HgY (Pm-3m): calculated and measured properties

Lattice constant a. Calculations give 3.727 Å with PBE, 3.706 Å with r2SCAN and 3.666 Å with PBEsol. Experiment gives 3.682 Å (CsCl type, 298 K), 3.68 Å (diffraction) and 3.677 Å (CsCl type).

Volume. Calculations give 24.64 Å³/atom with PBEsol, 25.74 Å³/atom with optB88-vdW, 25.91 Å³/atom with PBE, 25.93 Å³/atom with MACE-MPA-0 (machine-learned potential), 23.84 Å³/atom with LDA, 26.44 Å³/atom with BLYP, 25.85 Å³/atom with PET-OMat-S (machine-learned potential), 25.04 Å³/atom with r2SCAN+rVV10, 24.72 Å³/atom with WC, 25.45 Å³/atom with r2SCAN, 24.59 Å³/atom with PET-OMAD-S (machine-learned potential), 25.65 Å³/atom with PET-MAD-S 1.6 (machine-learned potential), 25.5 Å³/atom with rSCAN and 26.8 Å³/atom with RPBE. In the lab it is 24.92 Å³/atom (diffraction) and 24.96 Å³/atom (diffraction).